According to r2SCAN+U, LiFeInWO6 in P1, #1 has a volume of 11.1 Å³/atom.

At the r2SCAN level, RbCu6As2 in I4/mmm, #139 shows a volume of 17.3 Å³/atom.

At the r2SCAN+rVV10 level, skutterudite Sn3Ir2S3 in R-3 shows a volume of 20.8 Å³/atom.

At the PBEsol level, Cr3N in P6322, #182 shows a volume of 9.9 Å³/atom.

At the r2SCAN+U level, Bi4Cr3RhO12 in R3, #146 shows a volume of 12.1 Å³/atom.

At the r2SCAN level, ScTi2W2MoC6 in P63/mmc shows a volume of 10.4 Å³/atom.

According to r2SCAN+rVV10, ErBO3 in P-1, #2 has a volume of 9.8 Å³/atom. In experiments on ErBO3 (C2/c), the volume is 10.79 Å³/atom (293 K, diffraction).

According to r2SCAN, Ag2PdO3 in P63cm, #185 has a volume of 13.4 Å³/atom.

At the r2SCAN+rVV10 level, Be3P2Se2 in I41/amd shows a volume of 16.5 Å³/atom.

According to r2SCANh, AcGaO3 in R-3c has a volume of 12.2 Å³/atom.

According to HSE06, calcite-type FeBO3 in R-3c, #167 has a volume of 8.9 Å³/atom. Experimentally, it has a volume of 8.95 Å³/atom (diffraction).

At the r2SCAN level, SiO2 in P6122, #178 shows a volume of 15.2 Å³/atom. Measurements on SiO2 (P3121) find a volume of 12.62 Å³/atom (diffraction).